crystal  space group  method  mean atomic volume [A^3/atom]  experimental value
TaScPbBaO6  R3m  r²SCAN  14  -
PtCa2  Fm-3m  r²SCAN  28  -
β-TeO3  -  r2SCAN+rVV10  11  volume = 11.27 Å³/atom (diffraction)
HfSe2S  P21/m  r2SCAN+rVV10  22  -
Sr2PtO2H2S2  C2/m  r²SCAN  17  -
PtRhAs  P-62m  r²SCAN  15  -
InSc3S6  R3  HSE06  21  -
Al2Ge5O13  P-1  r2SCAN+rVV10  9  -
larnite (Ca2SiO4)  -  r²SCAN  12  volume = 12.32 Å³/atom (diffraction)
Gd8Si4O19  P1  r²SCAN  13  -
wolframite-type InVO4  P2/c  r²SCAN  11  InVO4 (Cmcm): volume = 13.53 Å³/atom (diffraction)
TiZn16Si15N32  P1  r2SCANh  10  -
Mn8Ca3SrO16  Pm  HSEsol  11  -
orthorhombic Ti4Bi4BaO15  Cmc21  r²SCAN  13  -
SnGe2O6  P42/mnm  r²SCAN  10  -
Ni4B2P  Pnma  r²SCAN  9  -